First-principles data

PbSn4ZnSe6 (space group P2/m, monoclinic)
functional: optB88-vdW
DOS within ~0.4 eV of EF: 0.081 states/eV per atom

Sr2IrPtSi2 (space group P-4m2, tetragonal)
functional: BLYP
frequency of the lowest Γ-point optical mode (negative values denote imaginary frequencies): 90.09 1/cm

Pb2In2O5 (space group Immm, orthorhombic)
functional: PBEsol
me*: 0.90 mₑ

MgY2 (space group I4/mmm, tetragonal)
functional: PBEsol
DOS within ~0.2 eV of EF: 1.446 states/eV per atom
average Fermi velocity: 1.941 10⁵ m/s

P4Te3 (space group R-3m, rhombohedral)
functional: PET-MAD-S 1.6 (machine-learned potential)
remark: doubtful: it includes the strain energy of another functional's geometry
ΔEf: 0.25 eV/atom

C30H15IN9 (space group P1, triclinic)
functional: rVV10
V/N: 11.8 Å³ per atom
observed: volume = 12.37 Å³/atom (298 K, diffraction)

ScTe (scandium monotelluride) (space group P63/mmc, hexagonal), under biaxial strain of -1% in the (0001) plane
functional: r2SCAN
a-axis lattice constant: 4.090 Å
c-axis length: 13.90 Å
ρ_calc: 5.693 g/cm^3
mean nearest-neighbour distance: 2.912 Å
shortest Sc–neighbor distance in the first coordination shell: 2.892 Å
distance from Sc to its farthest first-shell neighbor: 2.972 Å
observed: unstrained ScTe (P63/mmc): a = 4.097, c = 13.602 Å (293 K, diffraction); unstrained ScTe (hexagonal, P63/mmc): density = 5.65 g/cm³ (298 K)

Ta7In (space group Cmmm, orthorhombic), at 9 GPa
functional: HSEsol
DOS within ~0.2 eV of EF: 0.566 states/eV per atom

Zn5CdSnO8 (space group Immm, orthorhombic)
functional: PBEsol+D3(BJ)
computed direct gap Eg,dir: 0.603 eV

Sn2Hg3Se2Te3 (space group C2/m, monoclinic)
functional: r2SCAN
ΔEf: -0.18 eV/atom

Ca3MgGe4O12 (space group Pm, monoclinic)
functional: PBEsol
mh* (harmonic average over directions): 2.593 mₑ

TaNbS (space group P4mm)
functional: MS2
DOS within ~0.2 eV of EF: 0.565 states/eV per atom

Ca2Cu2PAs (space group P-6m2, hexagonal)
functional: LDA
V/N: 17.9 Å³ per atom

Zn3Cd5Se4Te4 (space group Cm, monoclinic)
functional: r2SCAN
mh* (harmonic average over directions): 0.250 mₑ
median of the optical transition energies: 4.867 eV

La2Ni2O5 (space group C2/c, monoclinic), at 6 GPa
functional: TM
DOS within ~0.4 eV of EF: 0.109 states/eV per atom
spin polarization ratio near the Fermi energy: -36.84 %
highest spin magnetic moment among all atomic sites: 1.450 Bohr magnetons

Sn2GeSeTe2 (space group P3m1)
functional: PET-MAD-S 1.6 (machine-learned potential)
Hill-averaged shear modulus GH: 18.43 GPa
Hill-averaged Young's modulus: 45.33 GPa
elastic constant C11: 67.15 GPa
elastic constant C12: 16.70 GPa
elastic constant C13: 20.22 GPa
elastic constant C33: 26.94 GPa

RbVBr6 (space group F-43m), on the lattice of CsVBr6
functional: PBEsol
median of the optical transition energies: 1.058 eV

NiPtAgCuAl4 (space group Pmm2, orthorhombic)
functional: SOGGA
ΔEf: -0.36 eV/atom

L10 FeNi
functional: HSE03
DOS within ~0.2 eV of EF: 0.424 states/eV per atom
spin polarization ratio near the Fermi energy: -51.79 %
highest spin magnetic moment among all atomic sites: 3.035 Bohr magnetons
observed: Fe0.5Ni0.5 (alloy, Fm-3m): ordered moment = 2.6 μB (for Fe, neutron diffraction and magnetometry)

GaAl3As4 (space group R3m), -3% biaxial strain in the (0001) plane, other dimensions held
functional: PBEsol
remark: without LO-TO splitting
highest-frequency Γ mode without LO–TO splitting: 400 1/cm

Na4TeO5 (space group I4, tetragonal), under biaxial strain of -0.5% in the (110) plane
functional: PET-OMAD-S (machine-learned potential)
V/N: 13.0 Å³ per atom
observed: unstrained Na4TeO5 (P-1): volume = 11.88 Å³/atom (diffraction)

KNbO3 (potassium niobate) (space group Amm2, orthorhombic), at 2.5 GPa
functional: HSE06
a-axis lattice constant: 3.938 Å
unit-cell edge length b: 5.664 Å
c-axis length: 5.689 Å
ρ_calc: 4.711 g/cm^3
mean nearest-neighbour distance: 2.058 Å
shortest Nb–neighbor distance in the first coordination shell: 1.861 Å
observed: KNbO3 (distorted perovskite, Amm2) at ambient pressure: density = 4.62 g/cm³; KNbO3 (orthorhombic perovskite, Amm2): a = 3.971, b = 5.693, c = 5.713 Å (ceramic, 300 K, Amm2 setting, X-ray diffraction, on the paper's own axes)

Li3Sc3Pd2PtSi3 (space group Imm2)
functional: HSE06
computed direct gap Eg,dir: 1.281 eV

Cr5Al2C3 (space group R-3m, rhombohedral)
functional: SevenNet-l3i5 (machine-learned potential)
remark: without LO-TO splitting
highest-frequency Γ mode without LO–TO splitting: 601 1/cm

TaNbGe (space group P-62m, hexagonal)
functional: HSE06
V/N: 16.9 Å³ per atom

MgVCo4Ga2 (space group P4/mmm)
functional: r2SCAN
V/N: 11.9 Å³ per atom

alpha-TeO2 (space group P41212)
functional: DD-RSH-CAM
absorption edge at α = 10 μm⁻¹: 5.060 eV
R(589 nm): 13.73 %
n at 589 nm: 2.178
k at 589 nm: 0.000
n at 193 nm: 2.602
k at 193 nm: 1.322
observed: refractive index = 2.35

Fe2ZnSi (space group P4/mmm, tetragonal), under uniaxial strain of +1.5% in the [001] direction
functional: PBEsol
DOS within ~0.2 eV of EF: 0.921 states/eV per atom
average Fermi velocity: 2.780 10⁵ m/s
spin polarization ratio near the Fermi energy: -66.13 %
highest spin magnetic moment among all atomic sites: 0.718 Bohr magnetons
magnetocrystalline anisotropy energy (positive for an easy axis): 0.031 meV/atom
volumetric magnetocrystalline anisotropy Kmc (positive for easy axis, negative for easy plane): 0.446 MJ/m³

Ba2BiPO6 (space group Fm-3m, cubic)
functional: rMS-RPBEl
V/N: 13.9 Å³ per atom

Ti5NbC2As2 (space group Amm2, orthorhombic)
functional: vdW-DF2
DOS within ~0.2 eV of EF: 0.450 states/eV per atom

Sc2IrCo (space group P4/mmm), P4/mmm order with 67% unlike pairs
functional: r2SCAN
DOS within ~0.4 eV of EF: 0.349 states/eV per atom
spin polarization ratio near the Fermi energy: 11.37 %
highest spin magnetic moment among all atomic sites: 1.183 Bohr magnetons

TaSn2S6 (space group R-3, rhombohedral), with the lattice vectors of VSn2S6
functional: HSE06+D3(BJ)
DOS within ~0.2 eV of EF: 0.164 states/eV per atom